Calculated properties

When AlSb(110) surface (film thickness 17.4 Å) is calculated with WC, the E_vac − E_CBM is 4.3 eV. In the lab, it shows an electron affinity of 3.6 eV ((110) face, photoelectric threshold minus the band gap). When a sheet of Sn3Ge2S7Se3 is calculated with GGA-PBEsol (remark: doubtful), the E_vac − E_CBM is 5.5 eV. When a free-standing 2D crystal of PtS2 is calculated with HSE, the E_vac − E_CBM is 4.3 eV. We ran PBEsol+U on the (010) surface plane of brookite (TiO2) (film thickness 4.6 Å) and found that its E_vac − E_CBM is 4.4 eV. Measurements on TiO2 (rutile, P42/mnm) find an electron affinity of 3.9 eV (approximate). When CdHgSeTe(11-20) surface [P3m1, No. 156] (film thickness 9.1 Å) is calculated with GGA-PBE, the E_vac − E_CBM is 4.5 eV. When AlBNP(11-20) surface [P3m1, No. 156] (film thickness 9.5 Å) is calculated with rev-vdW-DF2, the E_vac − E_CBM is 3.7 eV. When a free-standing 2D crystal of Sb2SeTe2 [R3m, No. 160] (2 ML) is calculated with r²SCAN+D4 (remark: doubtful), the E_vac − E_CBM is 4.9 eV. When a sheet of BiSbTe3 is calculated with revPBE+D3(BJ), the E_vac − E_CBM is 4.4 eV. When a free-standing 2D crystal of WMoSe4 [Pmmn, No. 59] (4 ML) is calculated with LDA, the E_vac − E_CBM is 4.4 eV. We ran HSEsol on the (11-20) surface of Zn3S2Se [P3m1] (7.7 Å film) and found that its E_vac − E_CBM is 3.3 eV. When the (110) surface of zinc-blende GaP [F-43m] (15.6 Å film) is calculated with PBE+D3(BJ), the E_vac − E_CBM is 4.2 eV. Measurements on it find an electron affinity of 3.74 eV ((110) face, photoemission ionisation energy less the band gap). We ran HSE06@PBE on a (0001) film of Si3N4 (about 7 Å thick, with As for the outermost N) and found that its E_vac − E_CBM is 3.9 eV.